{"compound": "tetragonal lanthanum vanadate", "method": "PBEsol", "remark": "doubtful", "hole effective mass (harmonic mean over directions) [m_0]": 1.492}
{"compound": "C6Br3F3", "space_group": "C2/c", "method": "rev-vdW-DF2", "remark": "doubtful", "hole effective mass (harmonic mean over directions) [m_0]": 3.114}
{"compound": "AgBC4PN3", "space_group": "R3m", "system": "-2.4% uniaxial strain along [11-20]", "method": "r²SCAN", "remark": "doubtful", "hole effective mass (harmonic mean over directions) [m_0]": 2.179}
{"compound": "Ca2SnO4", "space_group": "Pbam", "system": "+3% biaxial strain in the (010) plane, other dimensions held", "method": "PBEsol", "remark": "doubtful", "hole effective mass (harmonic mean over directions) [m_0]": 1.971}
{"compound": "MgHg2WN4", "space_group": "I-42m", "method": "PBEsol", "remark": "doubtful: the gap is so narrow that the bands may be inverted", "hole effective mass (harmonic mean over directions) [m_0]": 3.737}
{"compound": "La3CuO6", "space_group": "P2/m", "method": "PBEsol", "hole effective mass (harmonic mean over directions) [m_0]": 2.449, "shear modulus (VRH average) [GPa]": 54.73, "E_Hill [GPa]": 144.1, "ν_VRH": 0.316, "longitudinal sound velocity v_l (polycrystalline) [km s⁻¹]": 5.552}
{"compound": "BeSc2SiN4", "space_group": "I-42m", "system": "on the lattice of BeAl2SiN4", "method": "PBEsol", "hole effective mass (harmonic mean over directions) [m_0]": 1.312, "C11 [GPa]": 323.2, "C12 [GPa]": 302.5, "C13 [GPa]": 302.7, "C33 [GPa]": 355.2}
{"compound": "ScMg3AlO6", "space_group": "R3m", "method": "PBEsol", "hole effective mass (harmonic mean over directions) [m_0]": 1.231}
{"compound": "Zn3HgSe4", "space_group": "Pmm2", "method": "PBEsol", "remark": "doubtful", "hole effective mass (harmonic mean over directions) [m_0]": 0.139}
{"compound": "C6H3Cl3", "space_group": "C2/c", "method": "LDA", "hole effective mass (harmonic mean over directions) [m_0]": 2.140}
{"compound": "bismuth oxyselenide (Bi2O2Se)", "space_group": "I4/mmm", "method": "LDA", "hole effective mass (harmonic mean over directions) [m_0]": 0.432, "lab value": "hole mass 2.41 m_e (single crystal, longitudinal, ARPES)"}
{"compound": "GaAlPAs", "space_group": "P3m1", "system": "+3% biaxial strain in the (0001) plane", "method": "MS2", "hole effective mass (harmonic mean over directions) [m_0]": 0.226, "strain-induced change in total energy [meV per atom]": 21.60, "avg. in-plane stress (+ = tension) [GPa]": 5.148}
{"compound": "C3H6O", "space_group": "P21/c", "system": "at 6 GPa", "method": "LDA", "remark": "doubtful", "hole effective mass (harmonic mean over directions) [m_0]": 3.198}
{"compound": "Cs2Na2Mg4Sb3As", "space_group": "I4mm", "method": "MVS", "hole effective mass (harmonic mean over directions) [m_0]": 0.611}
{"compound": "Pb2HgZnSe4", "space_group": "Pm", "method": "PBEsol", "hole effective mass (harmonic mean over directions) [m_0]": 0.515}
{"compound": "C7H7ClN2S", "space_group": "P-1", "system": "at 2 GPa", "method": "r²SCAN+D4", "remark": "doubtful", "hole effective mass (harmonic mean over directions) [m_0]": 2.574}